La2Mn3O6 (P-1)
functional: r2SCAN+U
volume per atom: 16.0 Å³/atom

F₆K₂Sn (Fm3̄m, No. 225)
functional: PBE
volume per atom: 18.4 Å³/atom

ordered TlBr₀.₂₅Cl₀.₇₅ (Im3̄m, No. 229)
functional: r2SCAN+rVV10
volume per atom: 28.2 Å³/atom

NaCuSe (P4/nmm)
functional: r2SCAN
volume per atom: 18.6 Å³/atom
observed: volume = 19.11 Å³/atom (diffraction)

CNORb (Pbcm, No. 57)
functional: r2SCAN+rVV10
heat of formation: -1.11 eV atom⁻¹

NaLaAsH (P-6m2)
functional: PBE
density: 5.05 g/cm^3
cohesive energy: 3.34 eV atom⁻¹

NaAlSi3O8 (P-4), compare: structure
functional: BEEF-vdW
formation energy calculated with the BEEF-vdW functional: -2.771 eV atom⁻¹
BEEF-vdW ensemble spread in E_form: 0.243 eV atom⁻¹
uncertainty in the energy above the trial's reported lower-energy polymorph: 6 meV atom⁻¹
fraction of the ensemble placing it below the lower-energy structure in its trial report: 0.0 %
observed: NaAlSi3O8 (low albite, P-1): formation enthalpy = -3935.1 kJ/mol (298 K, from the elements, adjusted for consistency with phase equilibria)

F₅IMnRa₂ (Immm, No. 71)
functional: HSE06
volume per atom: 21.6 Å³/atom

Ge₄NiTm₃ (Cc, No. 9)
functional: PBE
density: 8.66 g/cm^3
signed distance to the hull of all other phases (positive above): 90 meV atom⁻¹
electronic DOS g(EF): 0.62 per eV per atom

AsScY (I4/mmm, No. 139)
functional: PBE
largest atomic magnetic moment: 0.31 μB
μ_0M_s: 0.09 T
unsigned degree of spin polarisation at EF: 8 %
energy advantage of parallel spin alignment over the best alternative arrangement: 0.9 meV per magnetic atom

Ba₅Pb₃ (I4/mcm, No. 140)
functional: r2SCAN
heat of formation: -0.74 eV atom⁻¹

Ga5P3Se3 (I212121)
functional: HSE06
volume per atom: 22.5 Å³/atom

BeNi₂ScZn₂ (P6/mmm, No. 191)
functional: r2SCAN
volume per atom: 13.1 Å³/atom

Mn₄S₅Zn (Imm2, No. 44)
functional: r2SCAN
volume per atom: 21.0 Å³/atom

Co₃F₁₄ (P3̄, No. 147)
functional: r2SCAN
density: 3.15 g/cm^3
cohesive energy: 3.13 eV atom⁻¹

CuNaTe (Pnma, No. 62)
functional: HSEsol
heat of formation: -0.63 eV atom⁻¹

LiNa₅ (P6̄2m, No. 189)
functional: r2SCAN
heat of formation: 0.02 eV atom⁻¹

BaCoO₅Sm₂ (Immm, No. 71)
functional: r2SCAN+U
remark: 4f levels left out
theoretical Eg: 2.30 eV

BaO₆Ra₂W (C2/m, No. 12)
functional: HSE06
theoretical Eg: 3.96 eV

Ca5AuBi3 (P63/mcm)
functional: r2SCAN
heat of formation: -1.04 eV atom⁻¹

Nb9Ru7 (Pm-3m)
functional: PBE
incompressibility: 227 GPa

TiAg2Au (P4/nmm)
functional: r2SCAN
volume per atom: 17.1 Å³/atom

Co₄La₄O₁₁ (P1, No. 1)
functional: r2SCAN+U
volume per atom: 12.6 Å³/atom

MnNiO₆Te (P4₂nm, No. 102)
functional: r2SCAN
heat of formation: -1.43 eV atom⁻¹